We ran HSE on Nb4CuNa3O12 (P-1) and found that its calculated E_gap is 2.9 eV. We ran HSE on Sn5MgSi4Se12 (P312) and found that its calculated E_gap is 0.5 eV. We ran r2SCAN+rVV10 on MgSnSb2 (I-42d) and found that its density is 4.68 g/cm^3, its formation energy with respect to competing phases is 22 meV per atom and its cohesive energy Ec is 2.91 eV per atom. We ran r²SCAN on NbSc2Si2 (P4/mbm) and found that its modulus of rigidity is 87 GPa and its Young's modulus is 209 GPa. We ran r²SCAN on GeSi9 (R3m) and found that its ε_elec from r2SCAN is 11.83. We ran HSE on AlB11C3N10 (Aem2) and found that its calculated E_gap is 1.8 eV. When a TaLaO4(010) slab (C2/c) (against: SiC) is calculated with HSE06, as a correction to r2SCAN, the ionization energy (HSE06) is 7.91 eV and the HSE06 electron affinity is 2.26 eV. When ordered Ga0.75Al1.25O3 (Cm) is calculated with r²SCAN, the B0 is 196 GPa. We ran the study of adsorption in BEEF-vdW (on RPBE's structures) on the (103) surface of Ti3Ga2Al (P4/mmm) (slab: large) and found that its standard deviation of the hydrogen adsorption energy over the BEEF-vdW ensemble is 0.07 eV, its standard deviation of the nitrogen adsorption energy over the BEEF-vdW ensemble is 0.30 eV and its BEEF-vdW ensemble uncertainty in the adsorption energy difference between H and N is 0.26 eV. We ran r²SCAN on Ga3MnO6 (P-1) and found that its Wulff-shape surface energy Σγ_hkl A_hkl/ΣA_hkl is 0.83 J m⁻², its proportion of the equilibrium particle surface occupied by the dominant facet type is 44 %, its Wulff shape flatness is 1.52, its elongation of the Wulff shape is 1.32, its sphericity of the equilibrium crystal shape is 0.80 and its ΔEf (5 nm particle) is -1.984 eV per atom. When AlBe2CuTe4 (I-4) is calculated with r2SCAN+rVV10, the density is 5.20 g/cm^3, the formation energy with respect to competing phases is 10 meV per atom and the cohesive energy Ec is 3.61 eV per atom. We ran r2SCAN+rVV10 on In32Sn2Bi30O (Pm) and found that its density is 8.66 g/cm^3, its formation energy with respect to competing phases is 40 meV per atom, its cohesive energy Ec is 2.67 eV per atom and its D(EF) is 0.30 per eV per atom. We ran band alignment in G0W0 (on r2SCAN's bands) on an Al7CsSb4As2Te2(001) slab (I-4m2) and found that its G0W0 ionization potential is 2.28 eV and its EA (G0W0, most stable surface) is 0.31 eV. When HgAl2S4 (I-4) is calculated with r²SCAN, the formation energy per atom is -1.0 eV per atom. When the (010) surface of UBC (Cmcm) (slab: large) is calculated with r²SCAN, the energy of hydrogen adsorption with the regularized-restored SCAN (r²SCAN) functional is -0.43 eV. When Zr5RbON5 (P21/m) is calculated with r²SCAN, the B0 is 184 GPa. We ran r2SCAN+U on Al4MnY3O12 (Ibca) (remark: the magnetic order is undecided) and found that its max. atomic moment is 3.38 μ_B, its Js is 0.21 T and its lowest energy among non-FM spin configurations, referenced to FM is 0.0 meV per magnetic atom. When Ti12Al4C9 (C2/m) is calculated with r²SCAN, the average volume per atom is 12 Å^3/atom. When V2O5 (P4/n) is calculated with r2SCAN+U, the average volume per atom is 13 Å^3/atom. Experiment gives V2O5 (Pmmn) a volume of 12.80 Å³/atom (292 K, diffraction). We ran r2SCAN+rVV10 on Ir2MgBa2 (Immm) and found that its formation energy per atom is -0.2 eV per atom. We ran a hybrid's calculation of manganese's light (HSE06 ΔSCF on r2SCAN+U's structure, scaled to measurement) on CaCdBeSeO4F4 (I-4m2) and found that its emission energy Eem of Mn²⁺ is 2.59 eV. When ordered Sr0.5Ca0.5HgO2 (R-3m) is calculated with r²SCAN, the magnetic moment is 0.0 μ_B/atom. We ran HSE on Be4SrO5 (Pmn21) and found that its calculated minimum direct band gap is 4.97 eV. When Ti2PtMg2O8 (C2/m) is calculated with HSE, the average volume per atom is 11 Å^3/atom. When WMoSe2S2 (P-6m2) is calculated with HSE, the calculated E_gap is 1.3 eV. Measurements on WMoSe2S2 (alloy, P63/mmc) find an optical gap of 1.74 eV (nanostructure, UV-Vis absorbance). When tetragonal Nb3Si is calculated with r²SCAN, the B0 is 190 GPa. We ran r²SCAN on Pt2IrTi (P4/mmm) and found that its magnetic moment is 0.0 μ_B/atom. We ran r²SCAN on Y2C2Te (C2/m) and found that its modulus of rigidity is 41 GPa and its Young's modulus is 105 GPa. We ran r²SCAN on a neutral Cd vacancy in CdMgBaTe3 (Cmcm) and found that its M_tot(with vacancy) − M_tot(pristine) is 0.00 μ_B. When Sc2Se3 (R-3c) is calculated with HSE, the calculated E_gap is 2.0 eV. Experimentally, Sc2Se3 (Fddd) has a band gap of 2.13 eV. When Zr33Pd8N30 (R32) is calculated with r²SCAN, the calculated E_gap is 0.0 eV. When a HfAs2O5(001) slab (Pbcn) is calculated with r²SCAN, the surface formation energy is 0.4 J m⁻².